DFT results

Formula & Space group & System & Functional & Remark & Computed electronic band gap [eV] & experiment \\
\hline
CuCo$_2$Nb & Fm$\bar{3}$m, cubic & - & HSE03 & - & 0.00 & - \\
NaNbTe2 & P-6m2 & - & DFT (LDA) & - & 0.31 & - \\
Zn$_5$Cu$_3$ & Cmmm, orthorhombic & at the lattice parameters of Pt$_3$Zn$_5$ & hybrid DFT (HSE06) & - & 0.00 & - \\
PbGe$_3$ & R3m, rhombohedral & at the lattice parameters of SnGe$_3$ & hybrid DFT (HSE06) & - & 0.00 & - \\
ordered Sn$_{0.25}$Si$_{0.75}$ & Cmcm, orthorhombic & (100)-plane biaxial strain: -1.5% & hybrid DFT (HSE06) & - & 0.00 & - \\
sphalerite (ZnS) & - & shear strain of +2.25% between the [110] and [001] directions & r2SCAN+D3(BJ)-ATM & - & 2.68 & unstrained ZnS (sphalerite, F-43m): band gap = 3.6 eV (at Γ) \\
ordered In$_{1.5}$Al$_{0.5}$S$_3$ & Cm, monoclinic & shear strain of +2.4% between the [100] and [010] directions & HSE06+D3(BJ) & doubtful: the cells may differ in a second way, such as a distortion that only some of them made, so their differences needn't come from the stated change & 1.56 & - \\
La$_4$C$_4$S$_3$O & Cm, monoclinic & - & hybrid DFT (HSE06) & - & 2.96 & - \\
GeSi3 & P-4m2 & -1.5% biaxial strain in the (001) plane & sX-LDA & - & 0.47 & - \\
ordered Sr$_{0.5}$Ca$_{0.5}$Ir$_2$Ge$_2$ & Cmmm, orthorhombic & (001)-plane biaxial strain: +1% & DFT (PBEsol) & - & 0.00 & - \\
chalcostibite CuSbS2 & Pnma & -1.5% biaxial strain in the (001) plane & DFT (PBEsol) & - & 0.67 & unstrained CuSbS2 (Pnma): band gap = 1.5 eV (approximate) \\
BiPO$_4$ & Cmcm, orthorhombic & - & DD-RSH-CAM & - & 6.48 & BiPO4 (P21/c): band gap = 4.49 eV (powder, diffuse reflectance) \\